* CoZnSiO4 (Imma, No. 74): rigid-ion Morse (force field) V/N 10 Å^3/atom
* Nb2O5 (Pmmn, No. 59): SevenNet-0+D3(BJ) (machine-learned potential) V/N 14 Å^3/atom [measured: Nb2O5 (C2/c): volume 11.91 Å³/atom (diffraction)]